Crystal, Space group, Case, experiment, Method, Remark, Result
Ag2YAl, "Fm-3m, No. 225", -, -, hybrid DFT (HSE06), -, density of states within about 0.2 eV of the Fermi energy 0.276 states/eV per atom; Fermi velocity averaged over the Fermi surface 8.611 10⁵ m/s
Lu2C, P-3m1, -, -, PET-OMat-S (machine-learned potential), -, elastic stiffness coefficient c44 9.33 GPa; Poisson's ratio from the Hill-averaged bulk and shear moduli 0.291
Ir3Ni, P4/mmm, -, -, MS-B86bl, -, density of states within about 0.2 eV of the Fermi energy 0.964 states/eV per atom; Fermi velocity averaged over the Fermi surface 4.683 10⁵ m/s
RhCo7, "Imm2, No. 44", -, -, MACE-MPA-0 (machine-learned potential), without LO-TO splitting, top zone-centre optical mode 270 1/cm
MgCdSn2O4, Pmm2, -, -, TASK, doubtful, conduction-band effective mass 0.45 m_e
SnCuNi2, "Pmmn, No. 59", -, -, PET-OMat-S (machine-learned potential), -, Hill shear modulus 46.46 GPa; Young's modulus (Voigt–Reuss–Hill average) 126.3 GPa; relative energy vs. the Fm-3m polymorph -7.07 meV/atom; Poisson's ratio from the Hill-averaged bulk and shear moduli 0.360; longitudinal sound speed in the polycrystalline material 4.757 km/s; polycrystalline shear wave velocity 2.227 km/s
InZr4Hf, "P4/mmm, No. 123", -, -, PET-OMat-S (machine-learned potential), -, Hill shear modulus 29.85 GPa; Young's modulus (Voigt–Reuss–Hill average) 80.23 GPa; elastic stiffness coefficient c11 125.5 GPa; elastic stiffness coefficient c12 55.74 GPa; elastic stiffness coefficient c13 75.62 GPa; elastic stiffness coefficient c33 106.8 GPa
Co8W3Nb, "P-4m2, No. 115", -, -, hybrid DFT (HSE06), doubtful: it includes the strain energy of another functional's geometry, formation energy per atom 0.07 eV per atom
CuAgBaSb2, "P4/nmm, No. 129", -, -, hybrid DFT (HSE06), -, frequency of the lowest Γ-point optical mode (negative values denote imaginary frequencies) 43.17 1/cm
Cu5Ti, "F-43m, No. 216", under uniaxial strain of +1% in the [110] direction, -, HISS, -, calculated band-gap energy 0.00 eV
alpha-B, "R-3m, No. 166", under uniaxial strain of -0.8% in the [11-20] direction, "unstrained B (β-rhombohedral, R-3m): electron mass = 4.5 m_e", DFT-PBEsol, doubtful: two programs disagree under PBEsol, conduction-band effective mass 1.31 m_e
Al2GaSb3, "P6_3mc, No. 186", -, -, DFT (r2SCAN), -, calculated lowest direct band-gap energy E_dir 0.755 eV
CdCaOS, "P6_3mc, No. 186", under uniaxial strain of +1% in the [0001] direction, -, DFT-PBEsol, -, mean atomic volume 19.2 Å³/atom
WSnS4, "Pmma, No. 51", -, -, DFT-PBEsol, "doubtful: the cells may differ in a second way, such as a distortion that only some of them made, so their differences needn't come from the stated change", ρ_calc 5.888 g cm⁻³; mean nearest-neighbour distance 2.322 angstrom; cell parameter a 9.429 angstrom; b lattice parameter 3.202 angstrom; unit-cell edge length c 8.047 angstrom
ScYCs2Se4, "P-3m1, No. 164", +2.4% (11-20) biaxial strain, -, hybrid DFT (HSE06), -, cell parameter a 4.207 angstrom; unit-cell edge length c 16.95 angstrom; ρ_calc 4.663 g cm⁻³; mean nearest-neighbour distance 3.027 angstrom; smallest first-neighbour distance of scandium 2.783 angstrom; distance from scandium to the furthest atom in its first coordination sphere 2.839 angstrom
AgLa3N3, "P4/mmm, No. 123", -, -, vdW-DF-C09, -, density of states within about 0.2 eV of the Fermi energy 0.318 states/eV per atom
VMn3Ag3S8, "R-3m, No. 166", "(0001) in-plane biaxial strain of +1.5%, no out-of-plane cell relaxation", -, DFT-PBEsol, -, density of states within about 0.4 eV of the Fermi energy 0.555 states/eV per atom; spin polarization near the Fermi level 20.93 %; largest atomic spin magnetic moment 3.341 Bohr magnetons; strain energy E_s 2.783 meV/atom; direction-averaged in-plane stress σ_ip (positive for tension) 1.646 GPa
CoFeY2Ge4, "C2, No. 5", C2 ordering, -, hybrid DFT (HSE06), -, density of states within about 0.4 eV of the Fermi energy 0.457 states/eV per atom
TaYN2O, "P4mm, No. 99", -, -, TASK, -, conduction-band effective mass 0.31 m_e
CdAuF5, P-1, on the lattice of CaAuF5, -, SevenNet-0 (machine-learned potential), -, bulk modulus K 16 GPa
Pd2MnGa, Fm-3m, at 20 GPa, -, DFT (r2SCAN), -, net magnetization 1.07 μB/atom
AlGaAs2, "C2/m, No. 12", at the lattice parameters of GaAlP2, -, B3LYP, -, calculated band-gap energy 1.10 eV
GaPt6W, "P4/mmm, No. 123", -, -, DFT-PBEsol, without LO-TO splitting, top zone-centre optical mode 187 1/cm
Co2WV3Ge3, "Amm2, No. 38", -, -, SevenNet-l3i5 (machine-learned potential), doubtful: it relaxed to a cell whose proportions differ from the given one's by over 8%, bulk modulus K 195 GPa
anti-CdCl2-type Cs2O, R-3m, -, "a = 4.256, c = 18.99 Å (X-ray powder diffraction), density = 4.6 g/cm³ (anti-CdCl2 type, powder, directly observed, not X-ray density)", DFT-PBEsol, -, cell parameter a 4.125 angstrom; unit-cell edge length c 20.65 angstrom; ρ_calc 4.613 g cm⁻³; mean nearest-neighbour distance 2.821 angstrom; smallest first-neighbour distance of oxygen 2.821 angstrom; distance from oxygen to the furthest atom in its first coordination sphere 2.821 angstrom
Mg6Ca3Sb2NAs3, "P31m, No. 157", -, -, hybrid DFT (HSE06), -, ρ_calc 3.433 g cm⁻³; mean nearest-neighbour distance 2.522 angstrom; cell parameter a 7.481 angstrom; unit-cell edge length c 7.468 angstrom; mean N-site bond distance (CN = 7) 2.804 angstrom
Ni2BaSb2, "I4/mmm, No. 139", -, -, DFT (r2SCAN), -, density of states within about 0.2 eV of the Fermi energy 0.577 states/eV per atom
NaSbSeTe, "R3m, No. 160", -, -, hybrid DFT (HSE06), -, calculated lowest direct band-gap energy E_dir 1.716 eV
Cd5Se4Te, "R3m, No. 160", -0.5% (11-20) biaxial strain, -, PET-MAD-S 1.6 (machine-learned potential), -, mean atomic volume 29.9 Å³/atom
AlIn7As8, "Pmmm, No. 47", -, -, DFT-PBEsol, -, calculated band-gap energy 0.00 eV
InLa3Ba3O9, "R3, No. 146", -, -, WC, -, conduction-band effective mass 0.47 m_e
Fr9SbAs2, "Immm, No. 71", -, -, HISS, -, calculated lowest direct band-gap energy E_dir 0.761 eV